DFT results

DFT (PBEsol) predicts that a neutral N vacancy (next to 4 Ti) in TiWN2 (P3m1) (32-atom cell) has a DOS within ~0.4 eV of EF of 0.592 states/eV per atom.

SevenNet-l3i5 (machine-learned potential) predicts that a tetragonal intermetallic LaAuZn2In(1 0 0) slab (No. 119) (d_slab = 4.4 Å) has a specific surface energy of 0.60 J/m^2.

PET-OMAD-S (machine-learned potential) predicts that a monoclinic intermetallic TiPd2Au4(1 0 0) slab (No. 12) (d_slab = 9.0 Å) has a specific surface energy of 1.55 J/m^2.

hybrid DFT (HSE06) gives a neutral Se interstitial in Cd7S5Se2 (I-4m2) (28-atom cell) a computed largest Eg near the Fermi energy of 1.572 eV and a computed E_gap (HOMO-LUMO) of 1.572 eV.

DFT (LDA) gives cubic cesium rubidium vanadium nitride (CsRbV2N4) (No. 216) a volume of 16.9 Å3/atom.

DFT (r2SCAN) predicts that orthorhombic intermetallic Sr2Sn (No. 62) has a lattice parameter a of 8.463 Å, a b-axis length of 5.379 Å, a cell parameter along the c axis of 10.10 Å, a density ρ of 4.248 g/cc, a mean NN distance of 3.382 Å and a shortest nearest-neighbor distance of 3.333 Å. As measured, Sr2Sn (Pnma) has a = 8.401, b = 5.378, c = 10.078 Å (diffraction, on the paper's own axes) and a density of 4.29 g/cm³ (NiSiTi type, X-ray diffraction).

DFT (r2SCAN) predicts that hexagonal niobium cobalt phosphide (NbCoP) (No. 189) has a lattice parameter a of 6.033 Å, a cell parameter along the c axis of 3.630 Å, a density ρ of 7.959 g/cc, a mean NN distance of 2.346 Å and a shortest nearest-neighbor distance of 2.271 Å.

DFT (r2SCAN) predicts that Ge substituting for Al (next to 2 Ag and 10 Al) in Ag5Al6 (C2/m) (1 in 18) has a DOS within ~0.4 eV of EF of 0.280 states/eV per atom.